Computed values

Q: What does DFT (PBEsol) give for BaNi₂V₂O₈ (No. 148)?
A: The net moment is 0.00 μB per atom.

Task: estimate the LAK result for V2MnFe (P4/mmm) (remark: doubtful).
Answer: net moment 0.23 μB per atom

Q: What does DFT (PBE) give for CuNi₂O₃ (No. 12)?
A: The net moment is 0.06 μB per atom.

Q: What does HSEsol give for Gd3CeO4 (Amm2) (at 15 GPa)?
A: The net moment is 3.24 μB per atom.

Q: What does AM05 give for NbCo (Pm-3m) (-0.5% uniaxial strain along [111])?
A: The net moment is 0.00 μB per atom.

Q: What does DFT (PBEsol) give for TiCoGe (No. 189)?
A: The net moment is 0.05 μB per atom.

Q: What does DFT (PBE) give for CoPd (R-3m) (on the lattice of CoCu)?
A: The net moment is 1.02 μB per atom.
Experiment gives unstrained CoPd (alloy, Fm-3m) a saturation moment per atom of 1.165 μB (magnetic induction).

Q: What does DFT (r2SCAN) give for HfCoPt₆ (No. 123)?
A: The net moment is 0.00 μB per atom.